Computed values

Formula  Symmetry  System  Theory  Remark  Highest optical phonon frequency at Γ [cm^-1]  experimental value
PtPdAgMg  Pmmm, No. 47  -  DFT (PBEsol)  without LO-TO splitting  261  -
Cd3S2Se  Immm, No. 71  at 1.5 GPa  hybrid DFT (HSE06)  without LO-TO splitting  247  -
Pt3SSe5  P3m1  -  rVV10  without LO-TO splitting  286  -
RbAu  Fm-3m, No. 225  -  LC-ωPBE  without LO-TO splitting  62  -
ordered Mg0.75Zn0.25O  Pm, No. 6  -  DFT (PBEsol)  without LO-TO splitting  548  -
ordered Si0.5Ge0.5  P63mc, No. 186  (10-10) plane strained biaxially by +0.5%  DFT-LDA  without LO-TO splitting  412  Si0.5Ge0.5 (diamond-type random alloy, Fd-3m): highest zone-centre phonon = 490 cm⁻¹ (film, 300 K, Raman scattering)
Rh5Pt  P4/mmm  on the lattice of Pd5Pt  hybrid DFT (HSE06)  doubtful: it relaxed to a cell whose proportions differ from the given one's by over 8%; without LO-TO splitting  200  -
In6P3AsSb2  P3m1  -1.5% uniaxial strain along [1-100], other dimensions held  DFT (r2SCAN)  without LO-TO splitting  323  -
NaNiCl3  R-3, No. 148  -  DFT (r2SCAN)  without LO-TO splitting  270  -
Ir3In  Pm-3m, No. 221  in the Pt3In lattice  SG4  without LO-TO splitting  189  -
Ga3In2As4Sb  Cm  -  SevenNet-0 (machine-learned potential)  without LO-TO splitting  214  -
RbLi2ScP2  P-3m1  -  DFT (PBEsol)  without LO-TO splitting  495  -